rutile TiO2 (space group P42/mnm), -1.2% biaxial strain in the (100) plane / DFT-PBE / theoretical E_g^dir: 1.951 eV; vs observed: unstrained TiO2 (rutile, P42/mnm): smallest direct gap = 3.2 eV
ordered Ge0.5Si0.5C (space group P-4m2) / GW (G0W0 from PBE) / theoretical energy band gap: 2.21 eV
L12 lanthanum tristannide (space group Pm-3m) / PET-MAD-S 1.6 (machine-learned potential) / V/N: 27.2 Å³ per atom; vs observed: volume = 27.34 Å³/atom (diffraction)
ZrAlN2 (space group P-3m1) / SevenNet-l3i5 (machine-learned potential) / V/N: 10.9 Å³ per atom
MgCdPCl (space group Pmm2) / RPBE / V/N: 28.9 Å³ per atom
ordered Hf0.5Zr0.5C (space group P4/nmm) / DFT-PBE / DOS within ~0.2 eV of E_F: 0.143 states/eV per atom
In2GaP3 (space group Imm2), [010]–[001] shear strain: +4.5% / DFT-PBEsol / strain energy E_s: 7.346 meV per atom / tangential stress: 2.224 GPa
CdZnHg2Te4 (space group P-42m), +1% uniaxial strain along [001] / DFT (LDA) / theoretical energy band gap: 0.00 eV
Ru3PtRh2 (space group P3m1), (0001) plane strained biaxially by -1% / DFT-PBEsol (remark: doubtful: it includes the strain energy of another functional's geometry) / strain energy E_s: 10.99 meV per atom
LaAsTe3 (space group P2_1/m) / PET-MAD-S 1.6 (machine-learned potential) (remark: without LO-TO splitting) / maximum zone-center phonon frequency (no LO-TO splitting): 202 cm-1
silica (SiO2) (space group Ima2) / DFT-PBEsol / unit cell dimension a: 9.878 angstrom / lattice parameter b: 8.571 angstrom / c: 5.123 angstrom / calculated density: 1.840 g cm⁻³ / average distance from each atom to its closest neighbor: 1.615 angstrom / shortest O–neighbor distance in the first coordination shell: 1.609 angstrom; vs observed: SiO2 (hexagonal): density = 2.65 g/cm³ (298 K)
V12AlSn3 (space group Pmmm), +2.25% biaxial strain in the (100) plane, other dimensions held / DFT (r2SCAN) (remark: doubtful) / DOS within ~0.4 eV of E_F: 1.176 states/eV per atom
Zn3SeTe2 (space group I4/mmm) / PET-OMAD-S (machine-learned potential) / incompressibility: 69 GPa
ordered NaTa0.5Nb0.5O3 (space group P4/mmm) / DFT (r2SCAN) / theoretical energy band gap: 2.13 eV
Fe2PtPdNi2 (space group P2/m) / DFT-PBE / net magnetization: 1.28 μB/atom
ordered Sn0.5Ge0.5 (space group I-4m2) / DFT (LDA) / formation enthalpy: 0.19 eV atom⁻¹